{"formula": "alpha-alane (aluminum hydride)", "case": "-1% uniaxial strain along [0001]", "xc": "DFT (PBEsol)", "remark": "doubtful", "hole effective mass (harmonic mean over directions) [mₑ]": 1.564}
{"formula": "SnGeSi", "sg": "No. 156", "case": "-1% uniaxial strain along [11-20]", "xc": "DFT (r2SCAN)", "average transverse strain [%]": 0.214}
{"formula": "mercuric sulfate (HgSO₄)", "sg": "No. 216", "xc": "WC", "remark": "without LO-TO splitting", "maximum zone-center phonon frequency (no LO-TO splitting) [cm^-1]": 1087}
{"formula": "Li₂PbO₂", "sg": "No. 15", "xc": "DFT (PBE)", "heat of formation [eV per atom]": -1.45}
{"formula": "BaO6BrCl", "sg": "Cc", "xc": "MACE-MPA-0+D3(BJ) (machine-learned potential)", "cell volume per atom [Å³ per atom]": 17.9}
{"formula": "rocksalt lead telluride", "case": "-2.4% uniaxial strain along [001]", "experiment": "unstrained PbTe (Fm-3m): volume = 33.73 Å³/atom (diffraction)", "xc": "DFT (PBEsol)", "cell volume per atom [Å³ per atom]": 32.5}
{"formula": "NaNbS2", "sg": "P63/mmc", "case": "-2.25% biaxial strain in the (0001) plane, other dimensions held", "xc": "PET-MAD-S 1.6 (machine-learned potential)", "remark": "without LO-TO splitting", "maximum zone-center phonon frequency (no LO-TO splitting) [cm^-1]": 412}
{"formula": "Al₃As₂Sb", "sg": "No. 156", "case": "+0.5% biaxial strain in the (10-10) plane", "xc": "DFT (PBEsol)", "remark": "without LO-TO splitting", "maximum zone-center phonon frequency (no LO-TO splitting) [cm^-1]": 364}
{"formula": "Hf5Nb3N8", "sg": "P2/m", "case": "-0.5% uniaxial strain along [100]", "xc": "DFT (PBE)", "cell volume per atom [Å³ per atom]": 11.4}
{"formula": "TiSnSe₄", "case": "ultrathin sheet, +1.6% biaxial strain in its plane", "xc": "DFT (r2SCAN)", "remark": "doubtful", "average DOS within approximately ±0.2 eV of the Fermi level [states/eV per atom]": 0.200}
{"formula": "KNa₂AgO₂", "sg": "No. 107", "xc": "DFT (r2SCAN)", "electron effective mass m* [mₑ]": 0.71}
{"formula": "Zn₂SeTe", "sg": "No. 156", "xc": "DFT (PBEsol)", "cell volume per atom [Å³ per atom]": 25.1}
{"formula": "Ta₂CrN₃", "sg": "No. 187", "case": "at 4 GPa", "xc": "BLYP", "remark": "doubtful", "calculated band-gap energy [eV]": 0.00}
{"formula": "In4Al2As3Sb3", "sg": "C2", "xc": "DFT (r2SCAN)", "electron effective mass m* [mₑ]": 0.05}
{"formula": "Cs₂HgO₂", "sg": "No. 139", "xc": "MACE-MPA-0 (machine-learned potential)", "heat of formation [eV per atom]": -1.14}
{"formula": "hexagonal lanthanum oxide", "case": "-1.5% biaxial strain in the (11-20) plane", "experiment": "unstrained La2O3 (P-3m1): electronic permittivity = 4 (from refractive index squared), refractive index = 2.03 (at 589 nm, only one index listed)", "xc": "DFT (PBEsol)", "lowest Γ-point phonon frequency excluding acoustic modes (imaginary reported as negative) [cm^-1]": 106.7, "average electronic part of the relative permittivity": 4.908, "orientationally averaged refractive index in the long-wavelength limit": 2.215}
{"formula": "2H-SiC", "sg": "P63mc", "experiment": "SiC (3-layer polytype, F-43m): highest zone-centre phonon = 795 cm⁻¹ (Raman)", "xc": "rSCAN", "remark": "without LO-TO splitting", "maximum zone-center phonon frequency (no LO-TO splitting) [cm^-1]": 849}
{"formula": "Be3B2O6", "sg": "P42/mnm", "case": "-3% uniaxial strain along [100]", "xc": "DFT (PBEsol)", "cell volume per atom [Å³ per atom]": 6.8}
{"formula": "lead titanate (PbTiO₃)", "sg": "No. 221", "case": "at 5 GPa", "experiment": "PbTiO3 (P4mm) at ambient pressure: volume = 12.67 Å³/atom (158 K, diffraction)", "xc": "rev-vdW-DF2", "cell volume per atom [Å³ per atom]": 11.9}
{"formula": "Ge2GaSb3Se8", "sg": "C222", "xc": "DFT (PBEsol)", "heat of formation [eV per atom]": -0.19}
{"formula": "BiVO₂Se₂", "sg": "No. 65", "xc": "DFT (PBE)", "D_calc [g/cm^3]": 6.560, "⟨dNN⟩ [Å]": 2.214, "a-axis lattice constant [Å]": 7.197, "cell parameter along the b axis [Å]": 10.78, "lattice parameter c [Å]": 2.935, "avg. NN distance at the V site (4 neighbors) [Å]": 1.918}
{"formula": "AgRu", "sg": "Pmmn", "xc": "MACE-MPA-0 (machine-learned potential)", "cell volume per atom [Å³ per atom]": 15.6}
{"formula": "Mn₂IrCo", "sg": "No. 12", "case": "at 7.5 GPa", "xc": "DFT (LDA)", "remark": "not the ground state", "average DOS within approximately ±0.2 eV of the Fermi level [states/eV per atom]": 1.401, "mean Fermi speed [10⁵ m/s]": 2.946, "highest spin moment of any atom [Bohr magnetons]": 0.001}
{"formula": "BaSrZr₂O₆", "sg": "No. 123", "xc": "optB88-vdW", "calculated band-gap energy [eV]": 3.23}
{"formula": "Os₃NiSb₃As₅", "sg": "No. 6", "case": "-3% biaxial strain in the (001) plane", "xc": "DFT (PBE)", "remark": "doubtful", "average DOS within approximately ±0.4 eV of the Fermi level [states/eV per atom]": 0.259}
{"formula": "InGaAsSb", "sg": "No. 156", "xc": "DFT (PBE)", "average DOS within approximately ±0.2 eV of the Fermi level [states/eV per atom]": 0.119}
{"formula": "Sn₂Ge₂SeS₂Te", "sg": "No. 1", "xc": "DFT (PBE)", "remark": "doubtful: it includes the strain energy of another functional's geometry", "heat of formation [eV per atom]": -0.24}
{"formula": "Sr2TiBiO6", "sg": "Fm-3m", "xc": "LAK", "cell volume per atom [Å³ per atom]": 14.3}
{"formula": "Sn₄C₃Ge", "sg": "No. 160", "xc": "DFT (LDA)", "cell volume per atom [Å³ per atom]": 18.5}
{"formula": "Ti₄VC₅", "sg": "No. 166", "xc": "DFT (PBE)", "cell volume per atom [Å³ per atom]": 9.9}
{"formula": "Sc2O3", "sg": "P-3m1", "xc": "DFT (PBEsol)", "stiffness matrix element C33 [GPa]": 217.2, "stiffness matrix element C44 [GPa]": 98.35}
{"formula": "WMoSe₄", "sg": "No. 51", "case": "+1% biaxial strain in the (100) plane", "xc": "GFN1-xTB (tight binding)", "total energy per atom referenced to zero strain [meV atom⁻¹]": 2.133, "half-trace of the in-plane stress tensor (compression negative) [GPa]": 1.739}